DFT (r2SCAN) run on W3MoO12 (space group I4mm), at 3 GPa (remark: doubtful) finished: mean electron effective mass = 0.26 m_e
DFT (PBE) run on SnPb (space group Fm-3m), on the lattice of SnSb (remark: doubtful) finished: mean Fermi velocity = 15.08 10⁵ m/s
MACE-MPA-0 (machine-learned potential) run on LiNbO3 (space group P4/mbm, No. 127) finished: volume = 11.8 Å³/atom; vs experiment: LiNbO3 (R3c): volume 10.62 Å³/atom (293 K, diffraction)
PET-MAD-S 1.6+D3(BJ) (machine-learned potential) run on BeAl2P2S (space group P-6m2, No. 187) (remark: without LO-TO splitting) finished: highest zone-center phonon frequency = 898 cm-1
DFT (PBEsol) run on TiC (space group P63/mmc, No. 194) (remark: doubtful: it includes the strain energy of another functional's geometry) finished: energy relative to the rocksalt structure = 303.3 meV/atom
DFT (PBE) run on Fe5Co2PtNi2 (space group P4/mmm) (remark: doubtful: it includes the strain energy of another functional's geometry) finished: formation energy = -0.01 eV/atom
DFT (PBE) run on anti-CdI2-type Ti2O, biaxial ε∥ = -1.5%, (0001) plane finished: lattice constant a = 2.935 Å, lattice constant c = 4.859 Å, density = 5.119 g/cm³, mean distance to the nearest neighbour = 2.141 Å, shortest distance from O to its first shell of neighbours = 2.141 Å, longest distance from O to its first shell of neighbours = 2.141 Å; vs experiment: unstrained Ti2O (anti-CdI2 type, P-3m1): a = 2.96 Å (298 K); unstrained Ti2O (hexagonal, P-3m1): density 5 g/cm³ (X-ray density)
DFT (PBEsol) run on ZnHfF6 (space group Fm-3m, No. 225), at the lattice parameters of NiHfF6 finished: calculated band gap = 6.12 eV
MACE-MPA-0 (machine-learned potential) run on Al3PAs2 (space group Imm2, No. 44) (remark: without LO-TO splitting) finished: highest zone-center phonon frequency = 391 cm-1
DFT (LDA) run on MoReS4, isolated sheet, under an in-plane biaxial strain of +6% finished: density of states within about 0.2 eV of the Fermi level = 0.629 states/eV per atom
DFT (PBE) run on MoSiC2 (space group P3m1), P3m1 order with 25% unlike pairs finished: density of states within about 0.4 eV of the Fermi level = 0.411 states/eV per atom
PET-OMat-S+D3(BJ) (machine-learned potential) run on AsSI (space group Pnma, No. 62), biaxial ε∥ = -1%, (001) plane finished: volume = 26.3 Å³/atom